Computed values

At the TASK level, Be3ZnO4 (space group I-42m, No. 121) shows a calculated widest gap near the Fermi level of 6.189 eV and a calculated gap between filled and empty levels of 6.189 eV.
At the r2SCAN meta-GGA level, Nb3VCu8 (space group C2/m, No. 12) shows a density of 8.724 g/cm³, a mean distance to the nearest neighbour of 2.521 Å, a lattice constant a of 8.660 Å, a lattice constant b of 7.836 Å, a lattice constant c of 4.724 Å and a β of the conventional cell of 95.66 °.
According to HSE06@PBE, a sheet of Janus SnSSe (space group P3m1) (1 layer) has a calculated band gap of 1.70 eV. Experiment gives SnSSe (alloy, P-3m1) a band gap of 1.59 eV (nanostructure, diffuse reflectance).
According to PET-MAD-S 1.6 (machine-learned potential), SrMg4AgZn2 (space group R-3m, No. 166) has a shear modulus (Hill average) of 17.28 GPa, a Young's modulus (Hill average) of 44.71 GPa, an elastic constant C11 of 75.78 GPa, an elastic constant C12 of 25.19 GPa, an elastic constant C13 of 22.28 GPa and an elastic constant C33 of 45.02 GPa.
At the HSE06 hybrid DFT level, the (100) surface of ScAlO3 perovskite (space group Pnma) (7.8 Å film) shows a mean distance to the nearest neighbour of 1.880 Å, a distance between the film's outermost nuclei of 6.891 Å and a shortest distance between two atoms of 1.800 Å.
At the r2SCAN+SOC level, D022 NbAl3 (space group I4/mmm) shows a density of states within about 0.4 eV of the Fermi level of 0.160 states/eV per atom.
According to HSE06+D3(BJ), YCu2Sb2S2O4 (space group I4/mmm, No. 139) has a density of states within about 0.4 eV of the Fermi level of 0.199 states/eV per atom.
At the HSE06 hybrid DFT level, the (11-20) surface of WMo3Ru4 (space group P-6m2) (4.1 Å film) shows a density of states within about 0.2 eV of the Fermi level of 0.651 states/eV per atom.
According to DFT (PBEsol), the neutral Pt vacancy in PtPd3In4 (space group R3, No. 146) (periodic cell with 32 atoms) (remark: doubtful) has a density of states within about 0.4 eV of the Fermi level of 0.306 states/eV per atom.
At the HSE06 hybrid DFT level, Cu on the Zr site in reidite (ZrSiO4) (1-in-8 replacement) shows a calculated widest gap near the Fermi level of 3.744 eV, a calculated gap between filled and empty levels of 0.133 eV, a net spin moment of the cell of 3 μB and a largest spin moment on one atom of 1.000 μB. When undoped ZrSiO4 (I41/amd) is measured, the band gap is 7.1 eV (estimate from synchrotron-excited luminescence spectra).
According to r2SCAN meta-GGA, Pd on the Ni site (next to 12 Ni) in CrNi7 (space group Fm-3m, No. 225) (1-in-28 replacement) has a substitution energy of 0.20 eV.
At the rev-vdW-DF2 level, Te4O6Cl3F (space group P1, No. 1) shows a volume of 18.6 Å³/atom.
At the HISS level, Nb8Fe (space group Fmmm, No. 69) shows a calculated band gap of 0.00 eV.
According to r2SCAN meta-GGA, a Sc2Co2Zn(100) slab (space group Immm, No. 71) (thickness t = 9.8 Å) has a density of states within about 0.2 eV of the Fermi level of 0.717 states/eV per atom.
According to LAK, the neutral La vacancy in La2Pd2In (space group P4/mbm, No. 127) (periodic cell with 30 atoms) has a density of states within about 0.4 eV of the Fermi level of 0.606 states/eV per atom.
At the r2SCAN meta-GGA level, Cu2NiIn (space group Cmcm, No. 63) shows a refractive index at 589 nm of 2.504, a refractive index at 193 nm of 1.218 and an extinction coefficient at 193 nm of 1.876.
At the rev-vdW-DF2 level, a 2D form of AgHS (space group Aem2, No. 39) (2L) shows an electron effective mass of 0.48 m_e.
At the DFT (PBEsol) level, a Pd2CuAl3(101) slab (space group P4/mmm, No. 123) (thickness t = 8.6 Å) shows a density of states within about 0.2 eV of the Fermi level of 0.417 states/eV per atom.
According to DFT-LDA, the (110) surface of YZr2Ga (space group Cmcm) (4.2 Å film) has a calculated band gap of 0.00 eV.
At the DFT-LDA level, Cu2As2O7 (space group C2/c, No. 15) (remark: not the ground state) shows a calculated gap between filled and empty levels of 0.000 eV.
According to r2SCAN meta-GGA, Hg on the Ag site in trigonal silver fulminate (AgNCO) (1-in-6 replacement) has a substitution energy of 1.04 eV.
At the r2SCAN+rVV10 level, austenite (Fe) shows a density of states within about 0.4 eV of the Fermi level of 0.852 states/eV per atom, a spin polarisation near the Fermi level of -69.14 % and a largest spin moment on one atom of 2.897 μB. Measurements on it find an ordered moment of 0.7 μB (fcc, for Fe, metastable fcc phase).
At the r2SCAN+D3(BJ)-ATM+SOC level, SnHg3Se4 (space group I-42m, No. 121) (remark: doubtful: the gap is so narrow that the bands may be inverted) shows a hole mass (harmonic mean over directions) of 0.727 m_e.
At the TASK level, the (100) surface of HfRhNiZn (space group I-4m2) (10.1 Å film) shows a work function of 3.96 eV.
According to HSE06 hybrid DFT, Ag2In3 (space group P4/mbm, No. 127) (remark: doubtful) has a density of states within about 0.2 eV of the Fermi level of 0.307 states/eV per atom.
According to MACE-MPA-0 (machine-learned potential), MgIn7La4Pt2Li2 (space group P1, No. 1) has a formation energy of -0.58 eV/atom.
According to r2SCAN meta-GGA, Fe on the Pt site in EuPt2 (space group Fd-3m, No. 227) (1-in-16 replacement) has a spin polarisation near the Fermi level of 76.55 %, a net spin moment of the cell of 59.02 μB and a largest spin moment on one atom of 6.888 μB.
According to TM, C substituting for N in ZnHfN2 (space group I-42d) (1 in 16) has a net spin moment of the cell of 0.999 μB and a largest spin moment on one atom of 0.282 μB.
At the r2SCAN meta-GGA level, the (010) surface of MgCd2Se3 (space group Imm2) (19.2 Å film) shows a surface energy of 0.38 J/m2.
At the MACE-MPA-0 (machine-learned potential) level, a Ca6AgGa5(100) slab (space group Cmmm, No. 65) (thickness t = 7.7 Å) (remark: doubtful: the cells may differ in a second way, such as a distortion that only some of them made, so their differences needn't come from the stated change) shows a surface energy of 0.62 J/m2.
At the N12 level, Ir on the Cu site in Cu3Au-type PdCu3 (1-in-24 replacement) shows a density of states within about 0.4 eV of the Fermi level of 0.392 states/eV per atom.
At the HSE06 hybrid DFT level, In2AlGaNAs3 (space group Aem2, No. 39) shows a calculated band gap of 0.00 eV.